With r2SCAN meta-GGA, we obtain for KAuSe2 (P4/mbm) a unit-cell parameter a of 7.777 Å, a c-axis length of 3.694 Å, a crystal density of 5.857 g/cm³, an avg. NN distance rNN of 2.740 Å, a d_min(K–first shell) of 3.483 Å and a maximum distance from K to its first-shell neighbors of 3.889 Å. In the lab, KAuSe2 (P4/mbm) shows a = 7.699, c = 3.665 Å (diffraction).